First-principles data

In the lab, MgCr2O4 (Fd-3m) shows a bulk modulus of 189.6 GPa (with its pressure derivative fixed at 4, by X-ray diffraction, on a single crystal). With r2SCAN, Reuss's bound at 300 K, we obtain for magnesium chromite (space group Fd-3m) a r2SCAN-calculated K_Reuss at 300 K of 182.0 GPa. Calculations on L21 ScCu2Al with r2SCAN, Reuss's bound at 300 K yield a r2SCAN-calculated K_Reuss at 300 K of 112.1 GPa. Calculations on CaScPd2 (space group P4/mmm) with r2SCAN, Reuss's bound at 300 K yield a r2SCAN-calculated K_Reuss at 300 K of 73.9 GPa. Calculations on Bf-titanium monoboride with r2SCAN, Reuss's bound at 300 K yield a r2SCAN-calculated K_Reuss at 300 K of 206.4 GPa. Calculations on CaFe2O4-type BaLa2O4 with r2SCAN, Reuss's bound at 300 K yield a r2SCAN-calculated K_Reuss at 300 K of 84.1 GPa. Calculations on Mg2ScCr3S8 (space group R-3m) with r2SCAN+rVV10, Reuss's bound at 300 K yield a r2SCAN-calculated K_Reuss at 300 K of 83.3 GPa. With r2SCAN, Reuss's bound at 300 K, we obtain for HfZr4C4 (space group I4/m) a r2SCAN-calculated K_Reuss at 300 K of 185.2 GPa. With r2SCAN, Reuss's bound at 300 K, we obtain for Zr4AlC2 (space group Cmcm) a r2SCAN-calculated K_Reuss at 300 K of 147.5 GPa. With r2SCAN, Reuss's bound at 300 K, we obtain for antiperovskite Ce3AlN a r2SCAN-calculated K_Reuss at 300 K of 59.5 GPa. With r2SCAN, Reuss's bound at 300 K, we obtain for La2Al2Pb3 (space group C2/m) a r2SCAN-calculated K_Reuss at 300 K of 48.2 GPa. Calculations on Cu3SbSe4 (space group I-42m) with r2SCAN, Reuss's bound at 300 K yield a r2SCAN-calculated K_Reuss at 300 K of 62.0 GPa. In the lab, MgS (Fm-3m) shows a bulk modulus of 78.9 GPa (powder, high-pressure equation of state). With r2SCAN+rVV10, Reuss's bound at 300 K, we obtain for rocksalt magnesium monosulfide (space group Fm-3m) a r2SCAN-calculated K_Reuss at 300 K of 77.1 GPa.